Simulation summary

According to GGA-PBEsol, In2B3N5 (space group I-4m2) has an electron band mass of 0.18 m0.

According to PET-OMat-S (machine-learned potential), Pd2Sc2Ge3 (space group Cmcm) has a Hill shear modulus of 41.18 GPa, a VRH-averaged elastic modulus E of 109.5 GPa, an isotropic Poisson ratio (VRH) of 0.329, a polycrystalline longitudinal sound velocity of 4.849 km s⁻¹, a v_t (polycrystal) of 2.447 km s⁻¹ and a Debye characteristic temperature from elastic data of 311.9 K.

In experiments on SrO2 (I4/mmm), the volume is 13.76 Å³/atom (diffraction). At the DFT-LDA level, strontium peroxide (SrO2) (space group I4/mmm) shows a mean atomic volume of 13.2 Å³/atom.

According to PET-OMat-S+D3(BJ) (machine-learned potential), C6H15N3O7 (space group P21) (at a pressure of 1.5 GPa) (remark: without LO-TO splitting) has a highest optical phonon frequency at Γ of 3341 cm^-1.